{"compound": "CsBrF6", "space_group": "R-3m", "method": "SCAN0", "computed band gap [eV]": 6.2}
{"compound": "Ti4Ge2SnPb", "space_group": "P2/m", "method": "DFT (PBEsol)", "remark": "without LO-TO splitting", "highest zone-center phonon [cm-1]": 323}
{"compound": "N", "space_group": "P63/mmc", "method": "DFT-LDA", "computed smallest direct gap [eV]": 6.491, "observed": "N2 (Pa-3): optical gap = 8.5 eV (film, 6 K, VUV absorption)"}
{"compound": "lead telluride", "space_group": "P6_3mc", "method": "LC-ωPBE", "remark": "doubtful", "computed smallest direct gap [eV]": 3.698, "observed": "PbTe (rocksalt, Fm-3m): smallest direct gap = 0.32 eV (300 K, direct)"}
{"compound": "MoAg4", "space_group": "I4/mmm", "system": "lattice parameters set to MoPt4 values", "method": "TM", "computed band gap [eV]": 0.0}
{"compound": "HfTi2Te6", "space_group": "P-31m", "system": "-2.4% biaxial strain in the (0001) plane", "method": "r²SCAN+D3(BJ)", "strain normal to the (0001) plane [%]": 2.130}
{"compound": "Pt5NiGe3", "space_group": "Amm2", "system": "external pressure of 9 GPa", "method": "DFT (PBEsol)", "volume [Å³/atom]": 14}
{"compound": "BaMn2Pb2", "space_group": "I4/mmm", "method": "vdW-DF-cx", "magnetic moment [μB/atom]": 0.0}
{"compound": "HfIrAu", "space_group": "Cmcm", "method": "DFT (PBEsol)", "lowest optical phonon at the zone centre (negative if imaginary) [cm⁻¹]": 48.37}
{"compound": "Mo2IrPt5", "space_group": "Amm2", "system": "+2% biaxial strain in the (001) plane, other dimensions held", "method": "r2SCAN meta-GGA", "mean distance to the nearest neighbour [Å]": 2.725, "shortest distance from Mo to its first shell of neighbours [Å]": 2.771, "longest distance from Mo to its first shell of neighbours [Å]": 2.832}
{"compound": "Zr3Ga3Al2", "space_group": "Pmmm", "system": "-0.75% biaxial strain in the (100) plane", "method": "PET-OMat-S (machine-learned potential)", "energy relative to the unstrained cell [meV/atom]": 1.171, "mean in-plane stress, positive in tension [GPa]": -1.388}
{"compound": "TaPd3", "space_group": "Pmmn", "system": "on the lattice of TaNi3", "method": "HSE06 hybrid DFT", "computed band gap [eV]": 0.0}
{"compound": "iron trigallide", "space_group": "P4_2/mnm", "system": "under uniaxial strain of -0.75% in the [100] direction", "method": "DFT-LDA", "computed smallest direct gap [eV]": 0.632}
{"compound": "Cd3Mg2Te5", "space_group": "R3m", "method": "r2SCAN meta-GGA", "density [g/cm³]": 4.908, "mean distance to the nearest neighbour [Å]": 2.817, "lattice constant a [Å]": 4.612, "lattice constant c [Å]": 56.40, "mean distance from the Mg site to its 4 nearest neighbours [Å]": 2.805}
{"compound": "Ti3Sn", "space_group": "Pm-3m", "system": "-1.6% biaxial strain parallel to (001)", "method": "HSE12s", "mean Fermi velocity [10⁵ m/s]": 2.489, "energy relative to the unstrained cell [meV/atom]": 2.251, "mean in-plane stress, positive in tension [GPa]": -1.751}
{"compound": "ScIrCoGe", "space_group": "F-43m", "system": "lattice parameters set to ScIrCoSn values", "method": "v2-sregTM", "density of states within about 0.2 eV of the Fermi level [states/eV per atom]": 0.358, "mean Fermi velocity [10⁵ m/s]": 4.702, "spin polarisation near the Fermi level [%]": 71.41, "largest spin moment on one atom [μB]": 1.296}